GGA-PBEsol run on RhCo4Ga5 (P4/mmm), +0.5% uniaxial strain along [001] finished: density of states within about 0.2 eV of the Fermi energy = 0.555 states/eV per atom, spin polarization near the Fermi level = 21.44 %, maximum local spin moment = 0.186 μ_B, strain energy per atom = 0.202 meV atom⁻¹, σ (uniaxial, tension positive) = 0.715 GPa
HSE run on ZrGe₂Si₃N₈ (Cc) (remark: doubtful) finished: electron effective mass m* = 0.93 m0
GGA-PBEsol run on TaPd₆Al (P4/mmm) finished: density of states within about 0.2 eV of the Fermi energy = 0.120 states/eV per atom
SCAN run on MgHg2Pb2Te5 (Imm2) (remark: doubtful: it includes the strain energy of another functional's geometry) finished: ΔH_f = -0.30 eV atom⁻¹
LDA run on TiAuIn₂ (P4/mmm) finished: ΔH_f = -0.30 eV atom⁻¹
r²SCAN run on lithium aluminum selenide (LiAlSe₂) (I4̄2d), -2.4% axial strain along [100] at fixed cross-section finished: electron effective mass m* = 0.39 m0
HSE run on Ag4Zn2SnSiO8 (P1), -0.8% biaxial strain in the (100) plane finished: lattice constant a = 5.625 Å, unit cell dimension b = 5.634 Å, c-axis lattice parameter = 7.122 Å, density ρ = 6.159 g cm⁻³, average nearest-neighbor distance ⟨d_NN⟩ = 1.954 Å, shortest Sn nearest-neighbour distance = 1.944 Å
GGA-PBEsol run on rhombohedral silver bismuth selenide, at 6 gigapascals finished: cell volume per atom = 22.1 Å³/atom; vs expt.: AgBiSe2 (R-3m) at ambient pressure: volume 24.77 Å³/atom (diffraction)
HSE run on AlMo₃ (Fm3̄m) finished: cell volume per atom = 15.2 Å³/atom
rMS-RPBEl run on Bi5SiS4 (I4/m) (remark: doubtful: it includes the strain energy of another functional's geometry) finished: ΔH_f = 0.11 eV atom⁻¹
GGA-PBEsol run on FeIr₄In₃ (P4/mmm), (001)-plane biaxial strain: -1.2% finished: lattice constant a = 4.168 Å, c-axis lattice parameter = 7.194 Å, density ρ = 15.54 g cm⁻³, average nearest-neighbor distance ⟨d_NN⟩ = 2.724 Å, shortest Ir nearest-neighbour distance = 2.695 Å, distance from Ir to its farthest first-shell neighbor = 2.947 Å
GGA-PBEsol run on Cu3In2Sb (Amm2) finished: density of states within about 0.2 eV of the Fermi energy = 0.342 states/eV per atom